First-principles data

HSE predicts that rhombohedral scandium(III) selenide [R-3c] has a theoretical direct band gap of 2.169 eV. In the lab, Sc2Se3 (Fddd) shows a band gap of 2.13 eV.

HSE06+D3 gives cubic germanium tetrafluoride [I-43m] (2 GPa) a theoretical direct band gap of 8.238 eV.

HSE gives rhombohedral Pb3SnO6 [R-3] (uniaxial [11-20] strain of +2%) a theoretical direct band gap of 2.399 eV.

r2SCAN+SOC predicts that orthorhombic Mg3TaN3 [Cmcm] (remark: doubtful: the gap is so narrow that the bands may be crossed or inverted) has a theoretical direct band gap of 0.065 eV.

HSE gives Sc2InAlN4 [R-3m] a theoretical direct band gap of 3.426 eV.

GW (G0W0 from r2SCAN) gives Pb3SnSe4 [R-3m] (-1% biaxial strain in the (0001) plane) a theoretical direct band gap of 0.381 eV.

HSE predicts that monoclinic Al4N3P [Pm] (+3% equibiaxial strain in (001), other strain components zero) has a theoretical direct band gap of 1.390 eV, a strain energy per atom of 24.93 meV atom⁻¹ and a mean in-plane stress (negative in compression) of 10.10 GPa.

r2SCAN+D4 predicts that rhombohedral KSr2O6I [R-3] has a theoretical direct band gap of 3.994 eV.

HSEsol predicts that orthorhombic ordered Cs0.5K0.5S [Imm2] (lattice parameters set to CsRbS2 values) has a theoretical direct band gap of 2.922 eV.

TASK gives rhombohedral KLi2Sb [R-3m] a theoretical direct band gap of 2.418 eV.

r²SCAN predicts that MgZn3O4 [P-43m] (-3% uniaxial strain along [001]) has a theoretical direct band gap of 1.767 eV. Experiment gives MgZn3O4 (alloy, P63mc) a band gap of 3.83 eV (film, optical absorption).

DFT-LDA gives 2H-molybdenum ditelluride (under +2.4% shear between [11-20] and [0001]) a theoretical direct band gap of 0.996 eV. As measured, MoTe2 (P63/mmc) has a smallest direct gap of 1.06 eV (roughly, as the A exciton's energy, at an unstated temperature, by spectroscopic ellipsometry, on exfoliated multilayer flakes).

HSE06+D3(BJ) predicts that Ga4TeSeS2 [Cm] (-1% biaxial strain in the (100) plane) has a theoretical direct band gap of 1.868 eV, a strain energy per atom of 1.878 meV atom⁻¹ and a mean in-plane stress (negative in compression) of -1.284 GPa.

HSE gives LaSeO3F [P-1] (-4.5% uniaxial strain along [001], other dimensions held) a theoretical direct band gap of 5.796 eV.

MVS predicts that 4H-zinc sulfide [P63mc] (ε = +2% along [11-20], all other strain components zero) has a theoretical direct band gap of 3.282 eV. Experimentally, unstrained ZnS (4H, P63mc) has a band gap of 3.85 eV.

DFT-LDA gives orthorhombic BaSrHgSb2 [Cmc21] (remark: doubtful: the gap is so narrow that the bands may be crossed or inverted) a theoretical direct band gap of 0.047 eV.

GGA-PBEsol predicts that tetragonal ordered Ge0.25Si0.75 [I-42d] (ε = +3% along [100], all other strain components zero) has a theoretical direct band gap of 0.429 eV.

HSE gives orthorhombic ordered Cs0.5Na0.5S [Imm2] a theoretical direct band gap of 2.739 eV.

HSE gives monoclinic KTlIn2Cl4 [P2/m] a theoretical direct band gap of 2.698 eV.

DFT-LDA gives tetragonal HfZrN2O [I4mm] a theoretical direct band gap of 1.987 eV.

WC gives MgHg2ZnS4 [I-42m] a theoretical direct band gap of 0.780 eV.

revTPSS predicts that CsPbBr3 [I4/mcm] (-0.8% biaxial strain in the (110) plane) has a theoretical direct band gap of 1.959 eV.

HSE predicts that rhombohedral SrAl2P2 [R-3m] has a theoretical direct band gap of 2.031 eV.

mBEEF gives rhombohedral LiAuH2 [R-3m] (uniaxial [0001] strain of +3%) a theoretical direct band gap of 0.821 eV.

B1WC gives hexagonal-diamond germanium [P63/mmc] (under +4.5% shear between [0001] and [11-20]) (remark: doubtful: the run may have ended in a false, metastable or unconverged electronic or spin state) a theoretical direct band gap of 0.167 eV.

B3PW91 gives orthorhombic CdSiPSb [I212121] (lattice parameters set to CdSiPAs values) a theoretical direct band gap of 1.491 eV.

TASK predicts that tetragonal ordered Sc0.5Al0.5N [P4/mmm] (+1.6% equibiaxial strain in (001), other strain components zero) has a theoretical direct band gap of 1.623 eV.

HSE predicts that rhombohedral Ga2AlIn2N5 [R3m] has a theoretical direct band gap of 1.503 eV and a m_h* (harmonic average over directions) of 0.506 mₑ.

r²SCAN predicts that orthorhombic PbLaNaSeTe2 [Cmcm] has a theoretical direct band gap of 1.735 eV.

MS-PBEl predicts that cubic TaNiGa [F-43m] (-2% (001) biaxial strain) (remark: doubtful: the gap is so narrow that the bands may be crossed or inverted) has a theoretical direct band gap of 0.092 eV.

TPSS gives tetragonal ordered Al0.5Ga0.5N [P-4m2] a theoretical direct band gap of 2.613 eV.

DSH predicts that trigonal Mg2PbS3 [P-3m1] has a theoretical direct band gap of 2.739 eV.